orthorhombic MnAl6: theory against experiment

### Band gap
| source | value | notes |
|---|---|---|
| TASK | 0.00 eV | calculated |
| rSCAN | 0.00 eV | calculated |
| TM | 0.00 eV | calculated |
| PBEsol | 0.00 eV | calculated |
| AM05 | 0.00 eV | calculated |
| MS2 | 0.00 eV | calculated |
| r²SCAN-L | 0.00 eV | calculated |
| revPBE | 0.00 eV | calculated |
| vdW-DF-cx | 0.00 eV | calculated |
| LDA | 0.00 eV | calculated |
| WC | 0.00 eV | calculated |
| PBE | 0.00 eV | calculated |
| HSE06 | 0.00 eV | calculated |
| r2SCAN | 0.00 eV | calculated |
| measured | 0 eV | metallic, no gap |

### Formation energy
| source | value | notes |
|---|---|---|
| r2SCAN | -0.116 eV/atom | calculated |
| PET-OMat-S (machine-learned potential) | -0.177 eV/atom | calculated |
| LDA | -0.176 eV/atom | calculated |
| measured | -86.65 kJ/mol, or -0.1283 eV/atom | formation enthalpy |

### Density
| source | value | notes |
|---|---|---|
| LDA | 3.52 g/cm³ | calculated |
| PBE | 3.353 g/cm³ | calculated |
| PBEsol | 3.411 g/cm³ | calculated |
| r2SCAN | 3.39 g/cm³ | calculated |
| measured | 3.3065 g/cm³ | single crystal, contains slight Zn, Zn0.03Mn0.96Al6, X-ray density |
| measured | 3.27 g/cm³ | single crystal, contains slight Zn, Zn0.03Mn0.96Al6 |
| measured | 3.31 g/cm³ | X-ray density, X-ray diffraction |
| measured | 3.307 g/cm³ | X-ray |